Calculated properties

With revPBE, we obtain for Pb2SnTiO6 (space group P4mm) (remark: doubtful: it includes the strain energy of another functional's geometry) a heat of formation of -1.65 eV atom⁻¹. Calculations on Hf<sub>3</sub>W<sub>3</sub>C<sub>5</sub> (space group #8) with GGA-PBEsol yield a heat of formation of -0.54 eV atom⁻¹. With GGA-PBE, we obtain for In2PAs (space group I-42d) a heat of formation of -0.24 eV atom⁻¹. Calculations on ZrC (space group P63mc) with GGA-PBEsol yield a heat of formation of -0.30 eV atom⁻¹. Measurements on ZrC (Fm-3m) find a formation enthalpy of -192 kJ/mol. With PET-OMAD-S (machine-learned potential), we obtain for Si5GeN8 (space group Pm) a heat of formation of -1.07 eV atom⁻¹. With PET-OMat-S (machine-learned potential), we obtain for TaZn<sub>3</sub> (space group #221) a heat of formation of -0.07 eV atom⁻¹. Calculations on KCdCl<sub>3</sub> (potassium cadmium trichloride) (space group #221) with GGA-PBE yield a heat of formation of -1.43 eV atom⁻¹. Measurements on KCdCl3 (Pnma) find a formation enthalpy of -844.7 kJ/mol (298 K, quoted from Glushko's handbook). With GGA-PBEsol, we obtain for B2 CoFe (space group #221) a heat of formation of -0.03 eV atom⁻¹. With PET-MAD-S 1.6 (machine-learned potential), we obtain for InB<sub>5</sub>N<sub>6</sub> (space group #8) a heat of formation of -0.83 eV atom⁻¹. With PET-OMat-S (machine-learned potential), we obtain for ordered TiGe<sub>0.5</sub>Si<sub>1.5</sub> (space group #5) a heat of formation of -0.50 eV atom⁻¹. With r²SCAN, we obtain for YSc<sub>2</sub>N<sub>3</sub> (space group #11) a heat of formation of -2.07 eV atom⁻¹. Calculations on ordered Al<sub>0.5</sub>In<sub>0.5</sub>GaO<sub>3</sub> (space group #164) with GGA-PBEsol yield a heat of formation of -2.08 eV atom⁻¹. Calculations on ordered InGa<sub>0.5</sub>Al<sub>0.5</sub>S<sub>3</sub> (space group #187) with GGA-PBE yield a heat of formation of -0.61 eV atom⁻¹. With GGA-PBE, we obtain for ordered AgCl<sub>0.5</sub>Br<sub>0.5</sub> (space group #129) a heat of formation of -0.42 eV atom⁻¹. With DFT-LDA, we obtain for Cu4C2N3F3 (space group P-62m) a heat of formation of 0.14 eV atom⁻¹. With SevenNet-0 (machine-learned potential), we obtain for ordered AlP<sub>0.5</sub>As<sub>0.25</sub>Sb<sub>0.25</sub> (space group #111) a heat of formation of -0.46 eV atom⁻¹.